{"compound": "orthorhombic Nb1 S4 Se4 W3", "space_group": "No. 44", "system": "under uniaxial strain of +2% in the [001] direction", "method": "rVV10", "volume [Å³ per atom]": 20.6}
{"compound": "triclinic C15H10O2", "space_group": "No. 2", "system": "pressure: 2 GPa", "measured": "C15H10O2 (P-1) at ambient pressure: volume 9.78 Å³/atom (296 K, diffraction)", "method": "r2SCAN+D3(BJ)", "volume [Å³ per atom]": 8.3}
{"compound": "monoclinic Hf2 Nb1 Se6", "space_group": "No. 12", "method": "r2SCAN+D3(BJ)", "volume [Å³ per atom]": 24.4}
{"compound": "tetragonal Hf2 Mg2 Sc1", "space_group": "No. 139", "method": "optPBE-vdW", "volume [Å³ per atom]": 22.3}
{"compound": "tetragonal ordered Ba0.5Ca0.5TaO3", "space_group": "No. 123", "method": "r2SCAN", "volume [Å³ per atom]": 13.3}
{"compound": "NbMoAl6", "space_group": "P4/mmm", "method": "HSE06", "volume [Å³ per atom]": 15.3}
{"compound": "orthorhombic iron disulfide", "system": "under uniaxial strain of -1.2% in the [010] direction", "measured": "unstrained FeS2 (Pnnm): volume 13.61 Å³/atom (diffraction)", "method": "PBEsol", "volume [Å³ per atom]": 12.9}
{"compound": "trigonal C2 Cs1 Pt1 Rb1", "space_group": "No. 156", "method": "MACE-MPA-0 (machine-learned potential)", "volume [Å³ per atom]": 27.6}
{"compound": "Cu3Au-type ZrIr3", "system": "pressure: 2 GPa", "measured": "ZrIr3 (Pm-3m) at ambient pressure: volume 15.33 Å³/atom (diffraction)", "method": "PET-OMAD-S (machine-learned potential)", "volume [Å³ per atom]": 15.1}
{"compound": "tetragonal Au2 Cu1 Zn1", "space_group": "No. 123", "method": "PBEsol", "volume [Å³ per atom]": 14.7}
{"compound": "tetragonal perovskite strontium stannate", "system": "pressure: 1.5 GPa", "measured": "SrSnO3 (Pnma) at ambient pressure: volume 13.07 Å³/atom (diffraction)", "method": "rigid-ion Morse (force field)", "volume [Å³ per atom]": 13.3}
{"compound": "B2 IrAl", "space_group": "Pm-3m", "system": "+3% uniaxial strain along [110]", "method": "SCAN", "volume [Å³ per atom]": 13.3}
{"compound": "2H-YCuO2", "space_group": "P63/mmc", "system": "-2.4% biaxial strain in the (10-10) plane", "method": "PET-OMAD-S+D3(BJ) (machine-learned potential)", "volume [Å³ per atom]": 14.3}
{"compound": "hexagonal Se4 Sn3 Te2", "space_group": "No. 187", "method": "r2SCAN+D3(BJ)", "volume [Å³ per atom]": 28.5}
{"compound": "monoclinic ordered Hg0.6Zn0.4Se", "space_group": "No. 8", "system": "under uniaxial strain of +3% in the [100] direction", "method": "PET-MAD-S 1.6 (machine-learned potential)", "volume [Å³ per atom]": 27.0}
{"compound": "cubic Ga1 Hf1 Ni1 Pd1", "space_group": "No. 216", "method": "r2SCAN", "volume [Å³ per atom]": 15.0}
{"compound": "tetragonal Hf8 Pd1 Ru3", "space_group": "No. 123", "method": "r2SCAN", "volume [Å³ per atom]": 18.7}
{"compound": "rhombohedral Hg2 Mg2 S5 Sn1", "space_group": "No. 160", "system": "pressure: 12 GPa", "method": "PET-OMAD-S (machine-learned potential)", "volume [Å³ per atom]": 17.4}
{"compound": "trigonal Ge1 S1 Sc4 Te6", "space_group": "No. 164", "method": "rev-vdW-DF2", "volume [Å³ per atom]": 27.5}
{"compound": "monoclinic Ag2 Hg1 S3 Si1 Te1", "space_group": "No. 8", "system": "biaxial ε∥ = -2%, (010) plane", "method": "PBEsol", "volume [Å³ per atom]": 23.1}
{"compound": "Ba4AgAu2Bi", "space_group": "R3m", "system": "R3m order with 25% unlike pairs", "method": "PBEsol", "volume [Å³ per atom]": 32.7}
{"compound": "orthorhombic Fe1 Hf1 Ni1 Si2", "space_group": "No. 66", "method": "r2SCAN", "volume [Å³ per atom]": 13.3}
{"compound": "Mg5Zn2Se3Te4", "space_group": "R3m", "method": "r2SCAN", "volume [Å³ per atom]": 29.0}
{"compound": "hexagonal Sn2 Ta1", "space_group": "No. 180", "measured": "Sn2 Ta1 (Fddd): volume 22.04 Å³/atom (diffraction)", "method": "PBEsol", "volume [Å³ per atom]": 20.2}